Within DFT (r2SCAN), B1 calcium monotelluride (-2% uniaxial strain along [001]) is found to have a theoretical minimum vertical band gap of 2.974 eV.
Within r²SCANh, cubic lead metastannate (PbSnO$_3$) in Pm-3m, no. 221 (on the lattice of PbTiO3) is found to have a theoretical minimum vertical band gap of 4.153 eV. In experiments on unstrained PbSnO3 (Fd-3m), the band gap is 2.8 eV (powder, UV-vis diffuse reflectance).
Within mBJ, orthorhombic ordered In$_{0.5}$Ga$_{0.5}$Te in I222, no. 23 (remark: doubtful: the k-points may have missed a band edge, or a crossing of bands) is found to have a theoretical minimum vertical band gap of 0.284 eV.
Within HSE06@PBE, monoclinic silicon(IV) oxide (SiO$_2$) in C2, no. 5 (+2% biaxial strain in the (001) plane) is found to have a theoretical minimum vertical band gap of 7.316 eV. In experiments on unstrained SiO2 (P42/mnm), the optical gap is 8.75 eV (single crystal, 290 K, optical absorption threshold).